DFT results

Calculations on the (010) surface of BeCd2MgS4 (#7) with r2SCAN+rVV10 yield a surface energy σ of 0.57 J/m^2.
With DFT-PBEsol, we obtain for the (101) surface of MoGeSb (P4/nmm) a surface energy σ of 0.81 J/m^2.
With r2SCAN+U, we obtain for MoCrO4 (#14) a K0 of 230 GPa.
Calculations on Mo3W4PdS14 (#146) with r2SCAN+rVV10 yield a formation energy per atom of -0.85 eV/atom.
With DFT-HSE06, we obtain for RbTlPdI4 (P4/mmm) a calculated band gap of 1.58 eV.
Calculations on AgZnBeAlTe4 (Pc) (carriers: holes) with HSE06 with spin-orbit coupling where it matters, averaged at 300 K, over all directions yield a HSE06 mean hole effective mass mh* of 0.52 m₀.
With DFT-r2SCAN, we obtain for rocksalt tungsten monocarbide (spin-restricted) a cell volume per atom of 10.4 A^3/atom. Measurements on WC (P-6m2) find a volume of 10.38 Å³/atom (diffraction).
Calculations on PbCu3TaHf3 (#139) with DFT-r2SCAN yield a cell volume per atom of 18.7 A^3/atom.
Calculations on Bi6Cu5O12 (P-1) with r2SCAN+U+rVV10 yield a density of 8.27 g cm⁻³ and a formation energy ΔEcp relative to the most competing phases of 53 meV atom⁻¹.
With r2SCAN+rVV10, we obtain for Zn2La4O (#139) a shear modulus μ of 23 GPa and a modulus of elasticity in tension of 61 GPa.
With DFT-r2SCAN, we obtain for Sr6PtTi5O18 (C2/m) a formation energy per atom of -3.17 eV/atom.
Calculations on La3GeTe2 (#12) with r2SCAN+rVV10 yield a density of 6.26 g cm⁻³, a formation energy ΔEcp relative to the most competing phases of -19 meV atom⁻¹, a cohesive energy per atom of 5.28 eV/atom and a D(EF) of 0.37 per eV per atom.